Computed values

Rb2ZrBr6 (Fm-3m) / rVV10+U / V/N 33.3 Å3/atom
TaVP2O10 (P4mm) / DFT (r2SCAN) / V/N 11.6 Å3/atom
PuCo3C (Pm-3m) / DFT (LDA) / V/N 11.3 Å3/atom
Cd3AsCl3 (Pm) / DFT (r2SCAN) / V/N 31.2 Å3/atom [expt.: Cd3AsCl3 (Pnma): volume = 26.93 Å³/atom (diffraction)]
MnPt3 (P4/mmm) / DFT (PBEsol) / V/N 14.4 Å3/atom [expt.: MnPt3 (Pm-3m): volume = 14.83 Å³/atom (diffraction)]
YScTi4Co2 (Pm), at p = 2.5 GPa / PET-MAD-S 1.6 (machine-learned potential) / V/N 17.4 Å3/atom
K7Ag5Sb4O16 (P2) / SevenNet-l3i5 (machine-learned potential) / V/N 16.3 Å3/atom
P4SO6 (P21/c) / rVV10 / V/N 16.1 Å3/atom
RuPtCuAl6 (P4mm) / DFT (r2SCAN) / V/N 16.8 Å3/atom
Ag2Zn5Al (Pbam) / DFT (r2SCAN) / V/N 15.1 Å3/atom
NiPd2CuSn4 (C2/m), [001] axis strained uniaxially by -1.2% / DFT (r2SCAN) / V/N 18.9 Å3/atom
Pb3HgTe4 (P-1), ordered P-1 structure / PET-OMat-S (machine-learned potential) / V/N 35.3 Å3/atom
CoAg6 (R-3m) / DFT (r2SCAN) / V/N 16.8 Å3/atom
C10H12N2 (P21/c), at p = 0.5 GPa / r2SCAN+D3(BJ) / V/N 8.1 Å3/atom [expt.: C10H12N2 (P21/c) at ambient pressure: volume = 9.28 Å³/atom (298 K, diffraction)]
HfNbSe4 (P-3m1) / r2SCAN+rVV10 / V/N 23.6 Å3/atom
FeSi (P21/c), [100] axis strained uniaxially by +0.8% / vdW-DF2 (remark: doubtful: the cell may not be fully relaxed) / V/N 11.8 Å3/atom
RbSrSb (P63/mmc) / SCAN+rVV10 / V/N 36.5 Å3/atom
Mg2CdZnTe4 (Pm) / DFT (r2SCAN) / V/N 32.7 Å3/atom
MgZrPd2 (I4mm) / EAM (force field) / V/N 18.5 Å3/atom
C5FeO5 (C2/c), -1.2% biaxial strain in the (100) plane / HSE06+D3 / V/N 15.6 Å3/atom [expt.: unstrained C5FeO5 (C2/c): volume = 16.01 Å³/atom (diffraction)]
Hg3BiI3 (Pm) / WC / V/N 38.8 Å3/atom
Nb8Re (I4/mmm), at 16 GPa / r2SCAN+rVV10 / V/N 16.2 Å3/atom
Ru5Ir (P4/mmm) / DFT (r2SCAN) / V/N 13.7 Å3/atom
alpha-Co (P63/mmc), FM configuration / DFT (PBEsol) / V/N 10.3 Å3/atom [expt.: Co (P63/mmc): volume = 11.08 Å³/atom (diffraction)]
Ag2CdSnS4 (Ama2) / DFT (PBEsol) / V/N 23.8 Å3/atom
NbNi4Co (F-43m) / PET-OMat-S (machine-learned potential) / V/N 12.0 Å3/atom
ordered Hf0.5Zr0.5Se0.5Te2.5 (Pm) / rev-vdW-DF2 / V/N 27.7 Å3/atom
AuSn4InSb4 (P2), at 4.5 GPa / DFT (r2SCAN) (remark: doubtful: the cell's symmetry or starting geometry may have kept it from a lower structure) / V/N 25.5 Å3/atom
CaZrSeO6 (P312) / hybrid DFT (HSE06) / V/N 12.9 Å3/atom
Au4In (Imma) / DFT (PBEsol) / V/N 18.0 Å3/atom
MnRu5Sn6 (C2/m) / SevenNet-l3i5 (machine-learned potential) / V/N 19.8 Å3/atom
LiCoCl3 (Cmc21), opposite spins on successive (001) layers / rev-vdW-DF2 / V/N 21.1 Å3/atom